1. Pt₃CoAl₄ (R3, rhombohedral): PBE (remark: doubtful: it includes the strain energy of another functional's geometry) enthalpy of formation -0.84 eV per atom
2. ZrTaNb₂N₄ (P3m1, trigonal), (0001) in-plane biaxial strain of +1.2%: r²SCAN cell length a 3.045 angstrom, c-axis length 11.11 angstrom, crystallographic density Dx 9.566 g cm⁻³, average nearest-neighbor distance 2.221 angstrom, min. N–1NN distance 2.195 angstrom, longest center-to-vertex distance in the N coordination polyhedron 2.293 angstrom
3. Sn₂Si₄C₅Ge (P3m1, trigonal), (0001) in-plane biaxial strain of -3%: PBE density of states within about 0.4 eV of the Fermi energy 0.134 states/eV per atom
4. ZnZrH6 (R-3m), at 20 GPa: PET-OMat-S (machine-learned potential) cell volume per atom 6.0 Å3/atom
5. hcp Mg, (101̄0) plane strained biaxially by +3%, remaining dimensions unchanged: MEAM (force field) (remark: without LO-TO splitting) highest optical phonon frequency at Γ 214 cm⁻¹ [lab value: unstrained Mg (hcp, P63/mmc): highest zone-centre phonon 241 cm⁻¹ (290 K, Γ3+ mode, from force-constant fit to measured phonon data)]
6. HfSnS₂Se₂ (Pm, monoclinic), under 4 GPa: PBE+D3(BJ) longest center-to-vertex distance in the Se coordination polyhedron 2.687 angstrom, ΔV/V0 -8.756 %
7. Li₄Fe₅Sb₃O₁₆ (P1, triclinic): PBE+U maximum local spin moment 4.300 μB
8. Mo₄SeTe₇ (P3m1, trigonal), uniaxial strain ε = -0.5% along [11̄00]: PBEsol mh* (harmonic average over directions) 1.625 m_0
9. gamma′-Fe₄C, uniaxial strain ε = +2.4% along [110]: PBE density of states within about 0.2 eV of the Fermi energy 1.015 states/eV per atom, spin polarization around the Fermi energy -67.82 %, maximum local spin moment 2.797 μB, E(ε) − E(0) 1.805 meV/atom, tension-positive uniaxial stress 2.631 GPa
10. Pd5PtGe3 (Amm2), -1.5% biaxial strain in the (001) plane: PBEsol cell volume per atom 14.7 Å3/atom
11. NbVW₂ (P2/m, monoclinic): PBE cell length a 5.246 angstrom, length of lattice vector b 4.477 angstrom, c-axis length 5.494 angstrom, crystallographic density Dx 13.36 g cm⁻³, average nearest-neighbor distance 2.715 angstrom, β (conventional cell) 99.67 degrees
12. half-Heusler YPdBi (F-43m): PBE cell length a 6.730 angstrom, crystallographic density Dx 8.812 g cm⁻³, average nearest-neighbor distance 2.914 angstrom [lab value: a = 6.63 Å (half-Heusler (MgAgAs type), single crystal, X-ray diffraction)]
13. La₂ScTi (Pmm2, orthorhombic): LDA computed band gap 0.00 eV
14. HfNb3N4 (Pm-3m): SevenNet-l3i5 (machine-learned potential) enthalpy of formation -1.15 eV per atom
15. Sr₂AlNbO₆ (P4/mmm, tetragonal), (100) plane strained biaxially by -3%, remaining dimensions unchanged: rSCAN E(ε) − E(0) 34.25 meV/atom, average of the two in-plane principal stresses (tension taken as positive) -15.78 GPa
16. TaSbO₅ (I4mm, tetragonal): PW91 computed band gap 1.23 eV
17. TiSn₂S₆, sheet, biaxially strained in plane by +0.75%: PBE average nearest-neighbor distance 2.523 angstrom, z_max − z_min of the atomic positions 2.954 angstrom, min. Ti–1NN distance 2.474 angstrom, longest center-to-vertex distance in the Ti coordination polyhedron 2.497 angstrom
18. CaMgZr2P4 (P4/mmm): PBE enthalpy of formation -1.02 eV per atom
19. GeSi₇ (Amm2, orthorhombic), (100) in-plane biaxial strain of +1%: PET-MAD-S 1.6 (machine-learned potential) cell volume per atom 20.8 Å3/atom
20. rutile MnF₂ (P4₂/mnm, tetragonal): PBEsol cell volume per atom 12.9 Å3/atom [lab value: volume 13.11 Å³/atom (diffraction)]
21. HfRuN (Pm, monoclinic): PET-OMat-S (machine-learned potential) lowest optical phonon frequency at Γ (imaginary shown as negative) -49.27 cm⁻¹
22. Co₃AlSnS₂ (R3̄m, rhombohedral): HSE06 (remark: doubtful: the step to a band edge, which was taken from another method's bands, may not hold here) computed minimum direct band gap 1.047 eV
23. cinnabar-type HgSe, (0001) in-plane biaxial strain of +1.5%: PBE+D3(BJ) lowest optical phonon frequency at Γ (imaginary shown as negative) 28.81 cm⁻¹
24. In₂AlSb₃ (I4̄m2, tetragonal): PET-MAD-S 1.6 (machine-learned potential) cell volume per atom 33.0 Å3/atom